Q: What does PBE give for a neutral O vacancy in LiIO3 (space group P63) (30-atom cell)?
A: The maximum displacement of a host atom from its unrelaxed position is 0.287 Å.

Task: estimate the HSEsol result for HfZrPt2Se8 (space group C2/m) (remark: doubtful: it includes the strain energy of another functional's geometry).
Answer: energy of mixing ΔE_mix (reference states: HfPtSe4 and ZrPtSe4, both in space group P2/m) 0.277 meV atom⁻¹

Task: estimate the PBE result for SnBiSbTe4 (space group R3m, no. 160).
Answer: calculated minimum direct energy gap 0.211 eV

Q: What does PBE give for a (11-20)-oriented surface of In3PAs2 (space group P3m1, no. 156) (4.3-Å-thick slab)?
A: The surface formation energy is 0.39 J m-2.

Task: estimate the PBE result for InAlGa2P4 (space group Cm).
Answer: harmonic mean of the directional hole effective masses 0.269 m₀, highest zone-center phonon frequency of the computed cell 413.4 cm-1 and energy of mixing ΔE_mix (reference states: InGa3P4 and InAl3P4, both in space group Cm) 1.580 meV atom⁻¹

Q: What does PET-OMAD-S (machine-learned potential) give for Ga2AlPSb2 (space group P3m1, no. 156)?
A: The mean atomic volume is 25.8 A^3/atom.

Task: estimate the PBE result for the (110) surface of tetragonal SiS2 (space group I-42d) (8.0 Å film).
Answer: average nearest-neighbor distance 2.080 Å, z_max − z_min of the slab's atomic positions 7.840 Å and shortest interatomic distance 1.952 Å

Q: What does PBEsol give for TaSbNbAsO10 (space group Amm2) (remark: doubtful)?
A: The harmonic mean of the directional hole effective masses is 3.431 m₀.

Task: estimate the rev-vdW-DF2 result for ordered SnS0.5Se0.5 (space group P21/m, no. 11).
Answer: E_f -0.54 eV per atom

Task: estimate the PBE result for a (11-20)-oriented surface of CoCu (space group P-6m2, no. 187) (6.2-Å-thick slab).
Answer: average nearest-neighbor distance 2.401 Å, z_max − z_min of the slab's atomic positions 5.010 Å and shortest interatomic distance 2.318 Å

Q: What does PET-OMat-S (machine-learned potential) give for a neutral S vacancy (site 3 of 5) in Cd4Hg2S5Te (space group P1) (24-atom cell, from the pure elements)?
A: The formation energy E_f is 1.35 eV.

Task: estimate the PBE result for a neutral Ru-on-Sb antisite in TaRuSb (space group F-43m) (24-atom cell) (remark: doubtful: the moment doesn't fit the electron count, so bands are partly filled on this k-mesh).
Answer: total magnetization of the cell 0.785 Bohr magnetons and largest on-site spin moment 0.273 Bohr magnetons

When YNbO4 (C2/c) is measured, the band gap is 4.56 eV (monoclinic fergusonite, powder, 300 K, diffuse reflectance).
Q: What does HSE06 give for fergusonite YNbO4 (space group C2/c)?
A: The calculated bandgap is 5.14 eV.

Task: estimate the PBEsol result for CrB4 (chromium tetraboride) (space group Pnnm, no. 58).
Answer: E_f -0.35 eV per atom

Task: estimate the r2SCAN result for a Br substitutional on Te (Br_{Te}) (site 1 of 2) in a sheet of MoSeTe (8.33% Br doping) (remark: doubtful).
Answer: electron work function 4.84 eV

Q: What does PBEsol give for a (110)-oriented surface of Fe2CoAu (space group Pmmm, no. 47) (4.3-Å-thick slab)?
A: The surface formation energy is 1.82 J m-2.